Computed values

| compound | space group | case | measured | method | remark | result |
|---|---|---|---|---|---|---|
| Li₄NI | P4/nmm | - | - | r²SCAN+D3(BJ) | - | CBM effective mass 0.31 mₑ |
| Li₃Ni₁₂Co | P4/mmm | - | - | r2SCAN | - | V/N 10.5 Å³ per atom |
| CdClI | C2/m | - | - | rev-vdW-DF2 | - | V/N 30.6 Å³ per atom |
| zircon-type scandium vanadate | - | +3% biaxial strain in the (001) plane, other dimensions held | - | PET-OMAD-S+D3(BJ) (machine-learned potential) | - | energy difference ΔE with respect to the unstrained lattice 20.31 meV per atom; average of the two in-plane principal stresses (tension taken as positive) 8.703 GPa |
| BiPd₆La | P4/mmm | - | - | SCAN | doubtful: it includes the strain energy of another functional's geometry | heat of formation -0.49 eV/atom |
| In₂RuYb | Cmcm | - | - | r2SCAN | - | volumetric mass density 9.758 g/cm3; mean nearest-neighbour (NN) spacing 2.792 Å; lattice parameter a 3.683 Å; cell length b 10.41 Å; length of lattice vector c 8.942 Å; average of the 9 shortest interatomic distances from the Ru site 2.854 Å |
| Fe₂CrCSn | P4/mmm | +1% biaxial strain in the (001) plane | - | r2SCAN | - | net magnetization 1.32 μB per atom |
| D019 Fe3Ge | P63/mmc | -1.2% biaxial strain in the (0001) plane | unstrained Fe3Ge (hexagonal DO19, P63/mmc): saturation moment per atom 1.637 μB (5 K, VSM magnetometry) | MS2 | - | net magnetization 1.62 μB per atom |